HSE06 gives Mg2SnGeO6 (R3, No. 146) a computed energy gap of 5.05 eV.
PBEsol predicts that CrGeS2 (R-3m, No. 166) (cell parameters taken from CrSnS2) has a mean nearest-neighbour (NN) spacing of 2.451 angstrom and a ⟨dNN⟩ (Ge site, 2-fold coordination) of 2.713 angstrom.
PET-OMat-S (machine-learned potential) gives the Mg-Au-Tl compound Mg4AuTl (I422, No. 97) a shear modulus (VRH average) of 11.34 GPa, a Hill-averaged Young's modulus of 31.38 GPa, a C11 of 63.80 GPa, a C12 of 47.33 GPa, a C13 of 34.61 GPa and a C33 of 51.50 GPa.
HSE06+D3(BJ) gives HfZrS4 (P-3m1) (remark: doubtful: it includes the strain energy of another functional's geometry) a formation energy from the elements of -1.85 eV/atom.
PBEsol gives TaRh3 (P63/mmc) a mean atomic volume of 14.2 Å³ per atom. When TaRh3 (Pm-3m) is measured, the volume is 14.38 Å³/atom (diffraction).
r2SCAN+D3(BJ) predicts that Hf2Zr2S3Se5 (P3m1, No. 156) (+1.5% equibiaxial strain in (0001)) has a lowest zone-centre optic mode frequency (negative when imaginary) of 15.22 cm-1.
HSE06 gives calcium nickel fluoride (CaNiF6) (R-3, No. 148) a computed smallest direct gap of 4.367 eV.
SCAN gives titanium vanadium silicide (Ti3VSi2) (Cmmm, No. 65) (remark: doubtful: it includes the strain energy of another functional's geometry) a formation energy from the elements of -0.54 eV/atom.
PBEsol predicts that the V-Fe compound V3Fe5 (R32, No. 155) (remark: doubtful) has a bulk modulus B0 of 217 GPa.
HSEsol gives A15-type V3Ge (sheared by +1.2% between the [001] and [110] axes) an electronic density of states near the Fermi level (within about 0.2 eV) of 1.003 states/eV per atom, a strain energy of -0.386 meV per atom and a stress in shear of 0.200 GPa.
EAM (force field) predicts that the Mo-Cu-Al compound MoCu2Al (P2/m, No. 10) has a mean atomic volume of 14.8 Å³ per atom.
r²SCAN gives Ti2V4CN5 (P3m1, No. 156) (cell parameters taken from Ti2W4CN5) a mean nearest-neighbour (NN) spacing of 2.145 angstrom and a ⟨dNN⟩ (V site, 6-fold coordination) of 2.148 angstrom.